formula, space group, system, theory, remark, result, lab value
Na3Ba2SrP3, P-62m, -, HSEsol, -, average volume per atom 27.4 Å³/atom, -
Pd2PtAu, R-3m, -, r²SCAN, -, bulk elastic modulus 193 GPa, -
AgAu2I3, P-421m, -, r2SCAN+rVV10, -, magnetic moment 0.00 μB per atom, -
NaAuCO3, Cmmm, -, HSE06+D3, -, theoretical direct gap Eg^dir 1.46 eV; mass per unit volume 6.20 g/cm^3, -
PdIF, Pc, -, rev-vdW-DF2, -, E_form -0.71 eV/atom, -
CdCl4Na2, I-42d, -, r2SCAN+rVV10, -, E_compound − E_competing phases 45 meV per atom, -
NaCo2CrS4, R-3m, "double counting: following, kelvin: 600", "PBEsol+DMFT at 600 K, paramagnetic", -, "charge gap of the paramagnetic DMFT solution 1.2 eV; max. long-lived local moment mz (DMFT, PM phase) 3.2 Bohr magnetons; maximum DMFT instantaneous local moment √⟨m_z²⟩ 3.38 Bohr magnetons", -
Ti6Ta4N5, Amm2, -, r²SCAN, -, E_form -1.26 eV/atom, -
Na6Sb7S13, R-3, -, r2SCAN+rVV10, -, mass per unit volume 3.91 g/cm^3; energy of cohesion 3.26 eV/atom; Fermi-level density of states 0.122 per eV per atom, -
PtAl, P63/mmc, -, GGA-PBE, -, theoretical VBM–CBM gap 0.00 eV, "PtAl (cubic chiral B20 (FeSi type), P213): band gap 0 eV (metallic, no gap)"
Cs3Cu2GdS4, R-3m, -, r²SCAN, -, E_form -1.31 eV/atom, -
MgO5Ti2, Cmcm, -, "PET-OMat, Reuss's bound at 300 K, on a structure that the potential relaxed and DFT didn't", -, Reuss bulk modulus at 300 K from a machine-learning interatomic potential 151.6 GPa, "bulk modulus 158 GPa (karrooite (pseudobrookite type), disordered cations, K' fixed at 4, high-pressure X-ray diffraction)"
I7MnNaTi, R3, -, GGA-PBE, -, mass per unit volume 3.01 g/cm^3; E_compound − E_competing phases 66 meV per atom; energy of cohesion 2.65 eV/atom, -
Cl6FeLiMn, Pnn2, -, r2SCAN+U, -, maximum magnetic moment on an individual atom 4.44 Bohr magnetons; volume magnetization μ0M 0.00 T; min(E_non-FM) − EFM -71.2 meV per magnetic atom, -
PbCl2·2H2O, P1, spin polarization neglected, r2SCAN+rVV10, -, average volume per atom 16.3 Å³/atom, -
Ba3O9Tm4, R3, -, HSE, 4f levels left out, theoretical VBM–CBM gap 5.19 eV, -
KInBr2, Pnma, -, G0W0 with the Bethe-Salpeter equation (from r2SCAN), -, theoretical optical gap E_opt from G_0W_0 plus the Bethe-Salpeter equation 3.71 eV; energy of the lowest-lying direct excitonic state at the G₀W₀+BSE level 3.77 eV; theoretical Eb of the optical-gap exciton 0.41 eV, -
Li2PdS2, Cmc21, -, r²SCAN, -, mass per unit volume 3.59 g/cm^3; E_compound − E_competing phases 83 meV per atom; energy of cohesion 3.64 eV/atom, -
AgIrO2, R-3m, -, vdW-DF3-opt2, -, magnetic moment 0.00 μB per atom, -
SSe2, C2, -, r2SCAN+rVV10, -, theoretical VBM–CBM gap 1.45 eV, -
AuF4Li, C2/c, element: Au, "r2SCAN, harmonic", -, "r2SCAN wavenumber of the lowest Γ-point optical phonon (negative when imaginary) 56 cm-1; r2SCAN wavenumber of the highest optical mode at Γ excluding the non-analytical term 648 cm-1; minimum r2SCAN phonon frequency at cell-doubling zone-boundary points (negative if imaginary) 26 cm-1; r²SCAN minimum phonon frequency (negative if imaginary, otherwise set to 0) 0 cm-1; maximum phonon energy ħω_max (r²SCAN) 675 cm-1; mean phonon wavenumber at the r²SCAN level 281 cm-1", -
AsF6In, R-3, -, r²SCAN, -, E_form -2.26 eV/atom, -
Cl4F3KMo2, C2, -, r²SCAN, -, maximum magnetic moment on an individual atom 1.41 Bohr magnetons; volume magnetization μ0M 0.00 T, -
B2Hf3Ni2Os3, Pmma, -, r²SCAN, -, theoretical VBM–CBM gap 0.00 eV, -
AlAuHf, R3m, -, r²SCAN, -, magnetic moment 0.00 μB per atom, -
Ba2Hf3O8, Cmmm, -, r²SCAN, -, electronic contribution to the dielectric constant from r2SCAN 4.33, -
CH4O2Se, P-1, -, PBE+D3, -, theoretical direct gap Eg^dir 3.79 eV, -
CCr6NSb2, Fm-3m, spin polarization neglected, GGA-PBE, -, E_form 0.06 eV/atom, -
ArCl3CsZn, P2_1, -, r²SCAN, -, E_form -1.50 eV/atom, -
CoRbS2, I-4m2, -, r²SCAN, -, E_form -0.75 eV/atom, -
B6Co2Y, Immm, -, r²SCAN, -, bulk elastic modulus 241 GPa, -
B2H8Mg, P-4n2, -, r2SCAN+rVV10, -, average volume per atom 8.2 Å³/atom, -